{"compound": "ilmenite-type MgGeO3", "space_group": "R-3, No. 148", "method": "r²SCAN", "volume per atom [Å³ per atom]": 10, "experiment": "volume 9.67 Å³/atom (diffraction)"}
{"compound": "rhombohedral ordered GaP0.8As0.2", "space_group": "R3m, No. 160", "method": "PBEsol", "speed of sound (shear waves, polycrystal) [km/s]": 3.398, "elastic Debye temperature θD [K]": 409.3}
{"compound": "wurtzite BeO", "system": "+1.2% [1-100] uniaxial strain", "method": "r²SCAN", "a-axis lattice constant [Å]": 2.717, "c lattice constant [Å]": 4.369, "ρ [g cm⁻³]": 2.997, "average distance from each atom to its closest neighbor [Å]": 1.648, "smallest first-neighbour distance of oxygen [Å]": 1.648, "longest O bond length in the first coordination shell [Å]": 1.656, "experiment": "unstrained BeO (bromellite (zincite type), P63mc): a = 2.698, c = 4.377 Å (299 K, X-ray diffraction); unstrained BeO (α, P63mc): density 3.008 g/cm³ (99.5% BeO ceramic)"}
{"compound": "trigonal ordered Sn0.5Ge1.5C", "space_group": "P3m1, No. 156", "system": "pressure: 2.5 GPa", "method": "M06-SX", "electronic density of states near the Fermi level (within about 0.2 eV) [states/eV per atom]": 0.105}
{"compound": "monoclinic ordered Ga0.25Al0.75As0.5P0.25Sb0.25", "space_group": "Pm, No. 6", "method": "LDA", "maximum zone-centre vibrational frequency of the computational cell [1/cm]": 411.3}
{"compound": "Ag2HgGaF6", "space_group": "C2/m", "method": "PET-MAD-S 1.6 (machine-learned potential)", "lowest zone-centre optic mode frequency (negative when imaginary) [1/cm]": 29.12}
{"compound": "Re3FeB4", "space_group": "Pm", "method": "HSE06", "volume per atom [Å³ per atom]": 10}
{"compound": "tetragonal SnPd2Ti", "space_group": "P4/mmm, No. 123", "method": "optB86b-vdW", "electronic density of states near the Fermi level (within about 0.2 eV) [states/eV per atom]": 0.366, "avg. Fermi velocity vF [10⁵ m/s]": 5.057}
{"compound": "AlGaSe5", "space_group": "I-4", "system": "at 1 GPa", "method": "HSE12s", "calculated bandgap [eV]": 2.4}
{"compound": "trigonal ordered Hf0.5Ti0.5S2", "space_group": "P-3m1, No. 164", "method": "rVV10", "lowest zone-centre optic mode frequency (negative when imaginary) [1/cm]": -74.75}
{"compound": "hexagonal V2ZrC", "space_group": "P6_3/mmc, No. 194", "method": "HSE06", "calculated bandgap [eV]": 0.0}
{"compound": "cubic Cu7Co", "space_group": "Fm-3m, No. 225", "method": "r²SCAN", "remark": "not the ground state; doubtful; without LO-TO splitting", "highest Γ-point phonon frequency [1/cm]": 269}
{"compound": "C54 TiGe2", "space_group": "Fddd", "system": "-1% biaxial strain in the (001) plane", "method": "HSE03", "calculated bandgap [eV]": 0.0, "experiment": "unstrained TiGe2 (Fddd): band gap 0 eV (metallic, no gap)"}
{"compound": "tetragonal ordered ZnIn0.5Ga0.5", "space_group": "P4/mmm, No. 123", "method": "LDA", "heat of formation [eV/atom]": 0.1}
{"compound": "trigonal ordered Sn0.25Ge0.125Si0.625", "space_group": "P3m1, No. 156", "method": "HISS+SOC", "volume per atom [Å³ per atom]": 23}
{"compound": "monoclinic ordered Sc0.5Al0.5N", "space_group": "C2/m, No. 12", "method": "r²SCAN", "remark": "without LO-TO splitting", "highest Γ-point phonon frequency [1/cm]": 733}
{"compound": "tetragonal RuIrLa4Ca4", "space_group": "I4/mmm, No. 139", "method": "r2SCAN+SOC", "electronic density of states near the Fermi level (within about 0.2 eV) [states/eV per atom]": 0.816}
{"compound": "rhombohedral ZrBi2SrO6", "space_group": "R-3, No. 148", "system": "at the lattice parameters of CaBi2ZrO6", "method": "r²SCAN", "remark": "without LO-TO splitting", "highest Γ-point phonon frequency [1/cm]": 690}
{"compound": "rhombohedral TaLaCa2O6", "space_group": "R-3, No. 148", "method": "PBEsol", "directionally averaged hole effective mass (harmonic mean) [m0]": 2.752, "shear modulus (VRH average) [GPa]": 63.01, "aggregate Young's modulus Y (VRH) [GPa]": 163.2, "single-crystal elastic constant C11 [GPa]": 246.5, "single-crystal elastic constant C12 [GPa]": 114.3}
{"compound": "Zr2Ta2SiGe", "space_group": "Imma", "system": "+1% biaxial strain in the (001) plane", "method": "PET-OMAD-S (machine-learned potential)", "volume per atom [Å³ per atom]": 18}
{"compound": "tetragonal Pd4NiCoFe2P4", "space_group": "I-42m, No. 121", "system": "sheared by +2.25% between the [100] and [001] axes", "method": "MACE-MPA-0 (machine-learned potential)", "remark": "without LO-TO splitting", "highest Γ-point phonon frequency [1/cm]": 393}
{"compound": "hexagonal InBaBO3F2", "space_group": "P6_3/m, No. 176", "method": "r2SCAN+D4", "remark": "doubtful", "directionally averaged hole effective mass (harmonic mean) [m0]": 2.937}
{"compound": "KSmSe2", "space_group": "R-3m", "method": "PBEsol", "lowest zone-centre optic mode frequency (negative when imaginary) [1/cm]": 95.33}
{"compound": "monoclinic HgAu2SiS2Se2", "space_group": "C2, No. 5", "system": "at the lattice parameters of Ag2HgSiS2Se2", "method": "HSE06", "lowest zone-centre optic mode frequency (negative when imaginary) [1/cm]": 31.93}
{"compound": "orthorhombic Au2SbTe", "space_group": "Amm2, No. 38", "method": "MACE-MPA-0 (machine-learned potential)", "K0 [GPa]": 35}
{"compound": "trigonal CdAgLaAs2", "space_group": "P3m1, No. 156", "method": "SCAN", "volume per atom [Å³ per atom]": 24}
{"compound": "tetragonal Na2RbH2F", "space_group": "I4/mmm, No. 139", "method": "rSCAN", "heat of formation [eV/atom]": -1.1}
{"compound": "orthorhombic AlSc3O", "space_group": "Pmmm, No. 47", "method": "r²SCAN", "electron-phonon coupling strength λ": 0.295, "300 K electron mean free path [nm]": 5.969}
{"compound": "tetragonal ZnMoNb2", "space_group": "P4/mmm, No. 123", "method": "HSE06", "heat of formation [eV/atom]": -0.1}
{"compound": "orthorhombic GaInO3", "space_group": "Cmc2_1, No. 36", "system": "-0.75% [100] uniaxial strain", "method": "HSE06+D3(BJ)", "calculated minimum vertical band gap [eV]": 3.519, "strain energy [meV atom⁻¹]": 0.461, "tension-positive uniaxial stress [GPa]": -1.632, "experiment": "unstrained GaInO3 (β-Ga2O3 type, C2/m): band gap 3.3 eV (approximate)"}
{"compound": "WC-type ZrTe", "system": "[11-20] axis strained by +1.5%, remaining dimensions unchanged", "method": "OFR2", "electronic density of states near the Fermi level (within about 0.2 eV) [states/eV per atom]": 0.157, "avg. Fermi velocity vF [10⁵ m/s]": 2.600, "strain energy [meV atom⁻¹]": 2.148, "tension-positive uniaxial stress [GPa]": 1.987}
{"compound": "La2ZnAl3", "space_group": "R-3m", "system": "on the lattice of Sc2ZnAl3", "method": "PBEsol", "lowest zone-centre optic mode frequency (negative when imaginary) [1/cm]": 128.6}